W2Re2TeSSe6 in Pm, no. 6 by r2SCAN+rVV10 → electronic DOS in a window of about ±0.4 eV centered on the Fermi energy 0.363 states/eV per atom, maximum zone-centre phonon frequency ω_max of the modelled cell 388.1 cm-1
Cs2MoOCl5 in I4mm, no. 107 by CHGNet 0.3.0 (machine-learned potential) → volume per atom 32.3 Å^3/atom
Cd2Hg2ZnS5 in I-4m2, no. 119 by HSE06 → volume per atom 24.5 Å^3/atom
Mg2CdZnO4 in P4mm, no. 99, -4.5% biaxial strain in the (001) plane, other dimensions held by revTPSS → calculated E_g 0.38 eV
SrCaS6 in P-4 by CAM-B3LYP → enthalpy of mixing ΔH_mix from the P-421m end members SrS3 and CaS3 1.634 meV/atom
NaAgCdSnS4 in I-4, no. 82 by r2SCAN → density 3.980 g cm⁻³, average nearest-neighbour interatomic distance 2.487 angstrom, lattice parameter along the a axis 5.709 angstrom, cell length c 12.55 angstrom, average of the 4 shortest interatomic distances from the Cd site 2.561 angstrom
zinc-blende AlAs in F-43m, no. 216 by r2SCAN → volume per atom 22.9 Å^3/atom [observed: volume 22.67 Å³/atom (diffraction)]
Mg3Zn3Se5Te in P3m1, no. 156 by r2SCAN → volume per atom 25.5 Å^3/atom
Cu4AlGaS6 in Cm, no. 8, +2.4% biaxial strain in the (001) plane, other dimensions held by PBEsol (remark: without LO-TO splitting) → top zone-centre optical mode 407 cm-1
MgAu2Se4 in I41/a, no. 88 by LDA (remark: doubtful: it includes the strain energy of another functional's geometry) → E_f -0.37 eV atom⁻¹
BeZn3Se2Te2 in Pmm2, no. 25, at 3 GPa by r2SCAN → lattice parameter along the a axis 4.016 angstrom, b-axis lattice constant 4.029 angstrom, cell length c 11.38 angstrom, density 5.576 g cm⁻³, average nearest-neighbour interatomic distance 2.432 angstrom, distance from tellurium to the closest atom in its first coordination shell 2.424 angstrom
WO3 in P-421m, no. 113 by MACE-MPA-0 (machine-learned potential) → volume per atom 14.5 Å^3/atom [observed: WO3 (P21/c): volume 13.22 Å³/atom (diffraction)]
GaSbNP in P3m1, no. 156, on the lattice of GaAlNP by PET-OMAD-S (machine-learned potential) (remark: without LO-TO splitting) → top zone-centre optical mode 624 cm-1
Zn6Te5S in Cm, +1% biaxial strain in the (001) plane by rVV10 → volume per atom 28.1 Å^3/atom
Ga3NPAs in Imm2 by PET-OMAD-S (machine-learned potential) → volume per atom 17.6 Å^3/atom
LaZrCo2Sn2 in P-3m1, no. 164 by HSE06 → calculated E_g 0.00 eV
Cs2OsO2F4 in C2/m, no. 12 by HSE06 → volume per atom 19.8 Å^3/atom
SrCaPt2Ga in Imm2, no. 44 by r2SCAN → electronic DOS in a window of about ±0.2 eV centered on the Fermi energy 0.365 states/eV per atom
YWN3 in R3c, no. 161 by LDA → calculated direct gap E_g,dir 1.636 eV
thortveitite-type Co2As2O7, at 15 GPa by r2SCAN → largest on-site spin moment 2.622 μ_B
KInSiGeO6 in C2, no. 5 by PBEsol → isotropic shear modulus μ (Hill approximation) 49.61 GPa, E_VRH 127.2 GPa, maximum zone-centre phonon frequency ω_max of the modelled cell 961.6 cm-1, enthalpy of mixing ΔH_mix from the C2/c end members KInGe2O6 and KInSi2O6 4.107 meV/atom, Poisson's ratio from the Hill-averaged bulk and shear moduli 0.282, longitudinal wave velocity of the polycrystalline aggregate 6.015 km s⁻¹
ZrTa2SiC2 in P63mc by SCAN (remark: doubtful: it includes the strain energy of another functional's geometry) → E_f -0.68 eV atom⁻¹
Au2AgIn2Sn in P-4m2, no. 115 by PBEsol → volume per atom 22.6 Å^3/atom
Al2PAs in Pmc21, +1.5% uniaxial strain along [100] by GFN1-xTB (tight binding) → energy difference ΔE with respect to the unstrained lattice 1.325 meV/atom, axial stress under uniaxial loading (tensile positive) 1.305 GPa